Computed values

With DFT (PBE), we obtain for Sr₆CN₂S (space group P4/mmm, #123) a computed band gap Eg of 0.00 eV.

With r2SCAN+SOC, we obtain for LiHgSn (space group P6₃/mmc, #194) a computed band gap Eg of 0.00 eV.

Calculations on CoAsO₃ (space group R3c, #161) (biaxially strained by +2% in the (0001) plane) with DFT (PBE) (remark: doubtful: the gap is so narrow that the bands may be crossed or inverted) yield a computed band gap Eg of 0.12 eV.

Calculations on TiO₂ (space group P6₂22, #180) with HSE06 hybrid DFT yield a computed band gap Eg of 5.00 eV. In the lab, TiO2 (phase not stated) shows a band gap of 3.2 eV.

Calculations on Mn₂OS (space group R3̄m, #166) (ferromagnetic) with DFT (PBEsol) yield a computed band gap Eg of 0.00 eV.

With revTPSS, we obtain for InSe (space group I4/mcm, #140) (same cell size and shape as InTe) a computed band gap Eg of 0.31 eV. Experiment gives unstrained InSe (R3m) a band gap of 1.26 eV (300 K, Photoluminescence).

Calculations on CdMgC₂S₆ (space group R3̄, #148) (biaxially strained by +0.5% in the (0001) plane) with HSE06@PBE yield a computed band gap Eg of 1.83 eV.

Calculations on BaSrHfZrO6 (space group P42/m) (on the lattice of BaSrZrTiO6) with HSE06 hybrid DFT yield a computed band gap Eg of 5.42 eV.

With WC, we obtain for Sr2NCl (space group R-3m) (-1.5% biaxial strain in the (0001) plane) a computed band gap Eg of 1.85 eV.

Calculations on GaBBi₂ (space group P3m1, #156) (biaxially strained by +0.8% in the (0001) plane) with r2SCAN+rVV10 yield a computed band gap Eg of 0.00 eV.

With DFT (PBEsol), we obtain for Na₂NbAsO₆ (space group R32, #155) a computed band gap Eg of 1.64 eV.

Calculations on ordered Ge₀.₂Si₀.₈ (space group R3m, #160) with DFT (PBE) yield a computed band gap Eg of 0.62 eV. In experiments on Ge0.2Si0.8 (alloy, amorphous), the optical gap is 1.62 eV (film, hydrogenated (a-Si1-xGex:H), glow discharge).

Calculations on Fe₄RhCo₃ (space group P4/mmm, #123) (P = 9 GPa) with DFT (PBE) yield a computed band gap Eg of 0.00 eV.

With DFT (PBEsol), we obtain for Ru4Ir (space group Cm) (+3% uniaxial strain along [010], other dimensions held) a computed band gap Eg of 0.00 eV.

With HSE06@PBE, we obtain for ordered AlSe₀.₂₅S₀.₇₅ (space group P3m1, #156) a computed band gap Eg of 2.01 eV.

Calculations on Na₆ZnSn₂ (space group C2/m, #12) (-2.4% biaxial strain in (010), no Poisson relaxation) with DFT (PBEsol) yield a computed band gap Eg of 0.00 eV.

With PBE0, we obtain for tetragonal PbTiO3 (space group P4mm) (+1.6% biaxial strain in the (110) plane, other dimensions held) a computed band gap Eg of 3.71 eV.

With DFT (PBE), we obtain for InAl3O6 (space group R-3) (on the lattice of InGa3O6) a computed band gap Eg of 2.79 eV.

With HSE06@PBE, we obtain for ZrSiC₂ (space group P6₃mc, #186) a computed band gap Eg of 1.61 eV.

Calculations on α-CsCl (space group Pm3̄m, #221) (biaxially strained by -0.5% in the (111) plane) with PBE0@PBE yield a computed band gap Eg of 7.41 eV. When unstrained CsCl (Pm-3m) is measured, the band gap is 8.3 eV.

With GW (G0W0 from LDA), we obtain for hexagonal diamond Si (space group P63/mmc) (+4.5% biaxial strain in the (0001) plane, other dimensions held) a computed band gap Eg of 0.88 eV. In experiments on unstrained Si (4-layer polytype, P63/mmc), the band gap is 1.2 eV (optical transmission).

With DFT (PBEsol), we obtain for a sheet of SnSSe a computed band gap Eg of 0.89 eV.

With HSE06@PBE, we obtain for Zn₂As₃I (space group C2/c, #15) (uniaxial strain ε = +1.5% along [010]) a computed band gap Eg of 1.55 eV.

Calculations on HfNb₂N₃ (space group P2/m, #10) (P = 5 GPa) with DFT (PBEsol) yield a computed band gap Eg of 0.00 eV.

Calculations on CeAsO4 (space group I41/a) (on the lattice of SmAsO4) with r2SCAN meta-GGA yield a computed band gap Eg of 0.53 eV.

With GW (G0W0 from PBE), we obtain for HfGeSi₂O₈ (space group Pm, #6) a computed band gap Eg of 3.96 eV.

With r2SCAN0, we obtain for PbBr2 (space group R-3m) a computed band gap Eg of 4.34 eV. As measured, PbBr2 (Pnma) has a band gap of 4.1 eV (8 K, two-photon excitation spectroscopy).

With HSE03, we obtain for ordered In₀.₂₅Ga₀.₇₅P (space group P3m1, #156) a computed band gap Eg of 1.31 eV.

Calculations on Ge3N4 (space group P31c) with HSE06@PBE yield a computed band gap Eg of 3.35 eV.

Calculations on ordered InP₀.₅As₀.₅ (space group P3m1, #156) (ε = -1.5% along [0001], all other strain components zero) with HSE06@PBE yield a computed band gap Eg of 0.92 eV.

Calculations on ordered In₀.₅Ga₀.₅Se (space group I222, #23) (same cell size and shape as InGaTe₂) with HSE06@PBE yield a computed band gap Eg of 1.03 eV.

Calculations on MgBrI (space group P3m1, #156) (uniaxial strain ε = +0.8% along [112̄0]) with GLLB-SC yield a computed band gap Eg of 5.67 eV.